zincblende gallium arsenide
functional: PBEsol+D3(BJ)
volume: 22 Å³ per atom
expt.: volume 22.59 Å³/atom (diffraction)

InB₂Sb₃ (P3m1, #156), at 1.5 GPa
functional: PBE
density of states within about 0.2 eV of the Fermi level: 0.385 states/eV per atom

Ta₃WC₄ (C2/m, #12), -1.5% biaxial strain in the (001) plane
functional: PET-OMAD-S (machine-learned potential)
volume: 11 Å³ per atom

ScZrPd₄ (F-43m, #216)
functional: r2SCAN
computed band gap: 0.0 eV

ScZn₂ (I4₁/amd, #141)
functional: LDA
remark: doubtful: it includes the strain energy of another functional's geometry
formation energy: -0.2 eV per atom

SrTiPt2Ga2 (Imm2)
functional: PET-OMAD-S (machine-learned potential)
remark: without LO-TO splitting
highest zone-center phonon frequency: 235 cm⁻¹

InPb₂NbO₆ (P4/mmm, #123)
functional: PBE
remark: doubtful: it includes the strain energy of another functional's geometry
formation energy: -1.7 eV per atom

VCuCl₂F (C2/m, #12), at 1.5 GPa
functional: optB88-vdW+U
largest spin moment on one atom: 2.660 μB

FeCoNi₂ (Pmma, #51), on the lattice of FePtNi2
functional: revPBE
density of states within about 0.2 eV of the Fermi level: 0.948 states/eV per atom
spin polarisation near the Fermi level: -67.01 %
largest spin moment on one atom: 2.924 μB

GeSSe (Pc)
functional: LDA
remark: doubtful: it includes the strain energy of another functional's geometry
energy relative to the I212121 order: 1.450 meV/atom

Sr₂RuSnO₆ (I4/m, #87), -0.8% uniaxial strain along [001]
functional: PBEsol
net magnetic moment: 0.2 μB per atom

HfMoO₄ (P4/mmm, #123)
functional: PBEsol
remark: not the ground state
largest spin moment on one atom: 1.731 μB

NbB2 (P6/mmm), on the lattice of VB2
functional: PBEsol
computed band gap: 0.0 eV
expt.: unstrained NbB2 (AlB2 type, P6/mmm): band gap 0 eV (a metal, no gap)

GeSiO₄ (C2, #5), C2 order with 75% unlike pairs
functional: PBE
lattice constant a: 5.040 Å
lattice constant b: 8.984 Å
lattice constant c: 8.537 Å
density: 2.831 g/cm³
mean distance to the nearest neighbour: 1.658 Å

GaIn₂PAs₂ (I-4m2, #119)
functional: PBE+D3(BJ)
remark: doubtful: the gap is so narrow that the bands may be crossed or inverted
computed smallest direct gap: 0.069 eV

PtPd₂NiSi₄ (Pm, #6), +3% uniaxial strain along [010], other dimensions held
functional: PBEsol
computed band gap: 0.0 eV

C40 chromium disilicide
functional: PBEsol
volume: 12 Å³ per atom
expt.: volume 12.02 Å³/atom (diffraction)

orthorhombic nickel germanide, +1.6% uniaxial strain along [100], other dimensions held
functional: PW91
density of states within about 0.2 eV of the Fermi level: 0.275 states/eV per atom

CdMgC₂S₆ (R-3, #148)
functional: PET-OMat-S (machine-learned potential)
shear modulus (Hill average): 17.80 GPa
Young's modulus (Hill average): 47.29 GPa
elastic constant C11: 90.77 GPa
elastic constant C12: 38.14 GPa
elastic constant C13: 32.00 GPa
elastic constant C33: 50.17 GPa

NiAgCu₂ (P2, #3)
functional: EAM (force field)
bulk modulus: 114 GPa

TiTaNbN₃ (Imm2, #44)
functional: SevenNet-0 (machine-learned potential)
volume: 11 Å³ per atom

SnGe₃ (P-4m2, #115)
functional: GFN1-xTB (tight binding)
lowest optical phonon at the zone centre (negative if imaginary): 48.66 cm⁻¹

coesite (silica)
functional: PBE
computed smallest direct gap: 6.522 eV
expt.: SiO2 (P42/mnm): optical gap 8.75 eV (single crystal, 290 K, optical absorption threshold)

KY₂CuS₄ (Cmcm, #63), -1% biaxial strain in the (001) plane
functional: PBE
remark: doubtful: the differences between the cells may be largely numerical noise or rounding
mean electron effective mass: 0.68 electron masses